AmOBr (P4/nmm): theory against experiment

Formation energy
- calculated, PBEsol: -2.68 eV/atom
- calculated, r2SCAN: -2.761 eV/atom
- calculated, r²SCAN+rVV10: -2.804 eV/atom
- expt.: -887 kJ/mol, or -3.0644 eV/atom (formation enthalpy, 298 K)

Lattice constant a
- calculated, rev-vdW-DF2: 3.94 Å
- calculated, PBEsol: 3.881 Å
- expt.: 3.982 Å (diffraction)

Lattice constant c
- calculated, rev-vdW-DF2: 7.824 Å
- calculated, PBEsol: 8.064 Å
- expt.: 7.644 Å (diffraction)